* hexagonal Fe₂CoPd [P-6m2, No. 187]: PW91 magnetic moment 1.83 μ_B/atom
* wurtzite AlN [P63mc], +2% uniaxial strain along [0001]: PBE+D2 mean atomic volume 10.7 A^3/atom; vs lab value: unstrained AlN (P63mc): volume = 10.43 Å³/atom (diffraction)
* rock-salt LiCl: PBE+D4 (remark: without LO-TO splitting) highest Γ-point phonon frequency 196 cm^-1; vs lab value: LiCl (Fm-3m): highest zone-centre phonon = 201 cm⁻¹ (film, far-infrared transmission)
* trigonal NbMoSe₃Te [P3m1, No. 156], +1.6% biaxial strain in the (0001) plane: LDA mean atomic volume 21.5 A^3/atom
* SiGe [Pmma], -0.5% biaxial strain in the (001) plane: Tersoff (force field) (remark: without LO-TO splitting) highest Γ-point phonon frequency 515 cm^-1; vs lab value: Si0.5Ge0.5 (diamond-type random alloy, Fd-3m): highest zone-centre phonon = 490 cm⁻¹ (film, 300 K, Raman scattering)
* trigonal Ge₃C [P3m1, No. 156], -1.6% biaxial strain in the (0001) plane: PBE perpendicular strain ε_⊥ along the (0001) normal 0.669 %
* L10 FePd, at 10 GPa: r2SCAN wavenumber of the lowest-lying optical phonon at the Brillouin zone centre (negative if imaginary) 185.6 cm^-1
* hexagonal In₂SeS [P-6m2, No. 187]: HSE06@PBE calculated lowest direct bandgap 1.089 eV
* monoclinic NiMo [P2/m, No. 10]: SevenNet-l3i5 (machine-learned potential) wavenumber of the lowest-lying optical phonon at the Brillouin zone centre (negative if imaginary) -29.05 cm^-1
* tetragonal CrO [P4₂/mmc, No. 131], +1.6% biaxial strain in the (001) plane: PBEsol mean atomic volume 11.0 A^3/atom
* HfZrS4, sheet, +1.5% biaxial strain in its plane: r2SCAN average nearest-neighbor distance ⟨d_NN⟩ 2.560 Å, geometric thickness (center to center of the outermost atoms) 2.838 Å, distance from zirconium to the closest atom in its first coordination shell 2.577 Å, maximum first-shell Zr–neighbour separation r_max 2.586 Å
* hexagonal WPb₂ [P6₂22, No. 180], at 1.5 GPa: PET-OMAD-S (machine-learned potential) mean atomic volume 21.4 A^3/atom
* rhombohedral InGaPSb [R3m, No. 160], +2.25% uniaxial strain along [0001]: r2SCAN electronic DOS in a window of about ±0.2 eV centered on the Fermi energy 0.134 states/eV per atom
* tetragonal AlNO₄ [I-4, No. 82]: PBE mean atomic volume 11.3 A^3/atom
* In5S5Cl [P21/m], +2.25% biaxial strain in the (001) plane, other dimensions held: HSE06@PBE calculated bandgap energy 1.89 eV
* hexagonal Cu₂OSe [P-6m2, No. 187], at 6 GPa: PBE magnetic moment 0.05 μ_B/atom